Simulation summary

Task: estimate the r2SCAN+SOC result for the Bi_Ge defect in titanium germanide (Ti5Ge3) (P-31m) (1/18 substitution).
Answer: density of states within about 0.4 eV of the Fermi level 0.697 states/eV per atom

Task: estimate the HSE06 result for Ni3Fe intermetallic (P63/mmc) (remark: doubtful: it includes the strain energy of another functional's geometry).
Answer: formation energy -0.17 eV per atom

Task: estimate the rMS-RPBEl result for rock-salt plutonium arsenide.
Answer: net magnetic moment 2.49 μB per atom
Experimentally, PuAs (Fm-3m) has a saturation moment per atom of 0.335 μB.

Q: What does r2SCAN give for tetragonal STO?
A: The lattice constant a is 5.518 Å and the lattice constant c is 7.827 Å.
Experimentally, SrTiO3 (I4/mcm) has a = 5.507, c = 7.796 Å (50 K).